Crystal, Space group, System, lab value, Functional, Remark, Result
Ba₄SnSb₄ (barium tin antimonide), P4₂/nmc, -, -, r2SCAN+rVV10, -, modulus of rigidity (G) 16 GPa; Young's modulus 42 GPa
BSb₃₂Sn₁₆Zn₁₅, P4̄, -, -, DFT-PBEsol, -, bulk modulus B0 47 GPa
AsO₅Sb, P2₁2₁2₁, -, -, DFT-r2SCAN, -, calculated density 4.60 g/cm³; energy above the convex hull of competing phases -74 meV per atom; energy of cohesion 4.15 eV/atom
Zr3Cd4, I4/mmm, -, -, DFT-r2SCAN, -, modulus of rigidity (G) 37 GPa; Young's modulus 96 GPa
Tm₃Mg₂Al intermetallic, P3̄m1, (101̄4) surface plane, -, DFT-r2SCAN, -, workfunction 3.34 eV
Mg₄CdTl₃ intermetallic, P4/mmm, (103) surface plane, -, DFT-r2SCAN, -, surface energy per unit area 0.50 J/m²
Sr2PbO4-type dicadmium stannate, -, -, -, DFT-r2SCAN, -, ε(0) 13.4
Mn₂Fe intermetallic, I4/mmm, (101) surface plane, -, DFT-r2SCAN, -, surface energy per unit area 1.98 J/m²
Ta₄Nb₅ intermetallic, I4/mmm, -, -, DFT-r2SCAN, -, modulus of rigidity (G) 47 GPa; Young's modulus 129 GPa
Tl₂₄Hg₇CdBr₄₀ (thallium mercury cadmium bromide), I4̄m2, (110) surface plane, -, DFT-r2SCAN, -, surface energy per unit area 0.13 J/m²
HfTiCu intermetallic, P4/nmm, (110) surface plane, -, DFT-r2SCAN, -, workfunction 3.97 eV
LaIn₃S₆ (lanthanum indium sulfide), P2₁/m, -, -, r2SCAN+rVV10, -, net magnetic moment μ 0.00 μB per atom
calcium zinc oxysulfide, P6₃mc, -, "optical gap 4.5 eV (the peak of the host exciton's band, not its onset, at 10 K, by luminescence excitation spectroscopy, on a powder)", DFT-HSE06, -, calculated band gap Eg 4.04 eV
Zr₃O (zirconium oxide), P6₃22, (112̄1) surface plane, -, DFT-r2SCAN, "on the first side of (11−21), next to Zr", "r2SCAN E_act for H₂_ads dissociation 0.03 eV; adsorption energy ΔE_ads of H₂ dissociated into neighboring fragments, calculated with r2SCAN -2.32 eV; r2SCAN transition-state energy for H₂ dissociation -0.50 eV"
Ti₄Al intermetallic, Imma, (121) surface plane, -, DFT-PBEsol, -, surface energy per unit area 2.08 J/m²
Tb₂Ni₂Al intermetallic, Cmmm, "(111) surface plane, no spin", -, DFT-r2SCAN, -, surface energy per unit area 1.27 J/m²